Calculated properties

crystal & symmetry & method & remark & result & expt. \\
\hline
Ag$_2$BeGeS$_4$ & #82 & DFT (r2SCAN) & - & calculated minimum direct energy gap 1.94 eV & - \\
MgCdZn$_2$O$_4$ & #121 & hybrid DFT (HSE06) & - & calculated minimum direct energy gap 2.48 eV & - \\
MgHgCd$_2$Te$_4$ & #121 & hybrid DFT (HSE06) & - & calculated minimum direct energy gap 1.60 eV & - \\
Sr$_6$PbO$_8$ & #225 & hybrid DFT (HSE06) & - & calculated minimum direct energy gap 3.07 eV & - \\
γ-calcium sulfate & #180 & hybrid DFT (HSE06) & - & calculated minimum direct energy gap 7.60 eV & - \\
Cd$_3$ZnTe$_4$ & #121 & hybrid DFT (HSE06) & - & calculated minimum direct energy gap 1.71 eV; calculated electronic band gap E$_g$ with SOC included 1.41 eV & - \\
Tl$_2$HgSiSe$_4$ & #121 & hybrid DFT (HSE06) & - & calculated minimum direct energy gap 1.32 eV & - \\
Cu2MgSiS4 & Pmn21 & hybrid DFT (HSE06) & - & calculated minimum direct energy gap 3.09 eV & band gap = 3.2 eV (orthorhombic) \\
cubic distrontium silicide & #225 & hybrid DFT (HSE06) & - & calculated minimum direct energy gap 0.77 eV; calculated electronic band gap E$_g$ with SOC included 0.74 eV; ρ$_{calc}$ 3.04 g/cm3; formation energy with respect to competing phases 7 meV/atom & - \\
CaPdF$_6$ & #148 & hybrid DFT (HSE06) & - & calculated minimum direct energy gap 4.51 eV & - \\
BiTaO$_4$ (bismuth tantalate) & #2 & hybrid DFT (HSE06) & - & calculated minimum direct energy gap 4.17 eV; calculated electronic band gap E$_g$ with SOC included 3.78 eV & band gap = 3.06 eV (powder, UV-vis diffuse reflectance) \\
CsNd$_2$Ag$_3$Te$_5$ & #63 & hybrid DFT (HSE06) & 4f levels left out & calculated minimum direct energy gap 1.73 eV; calculated electronic band gap E$_g$ with SOC included 1.35 eV & - \\
LiNbO3-type zinc metatitanate & #161 & HSEsol & - & calculated minimum direct energy gap 4.64 eV; ρ$_{calc}$ 5.38 g/cm3; formation energy with respect to competing phases 40 meV/atom & ZnTiO3 (R-3): band gap = 3.1 eV, density = 5.16 g/cm³ \\
Mg$_3$FeO$_4$ & #12 & r2SCAN+U+rVV10 & - & calculated minimum direct energy gap 2.37 eV & - \\
YSc2N3 & C2/m & hybrid DFT (HSE06) & - & calculated minimum direct energy gap 1.79 eV; calculated electronic band gap E$_g$ with SOC included 0.96 eV & - \\
SnSe$_2$ (tin diselenide) & #43 & hybrid DFT (HSE06) & - & calculated minimum direct energy gap 2.40 eV; calculated electronic band gap E$_g$ with SOC included 2.30 eV & SnSe2 (P-3m1): band gap = 1.2 eV (300 K, optical absorption); SnSe2 (phase not stated): smallest direct gap = 1.97 eV (single crystal, 77 K, allowed direct transitions, n-type, optical absorption) \\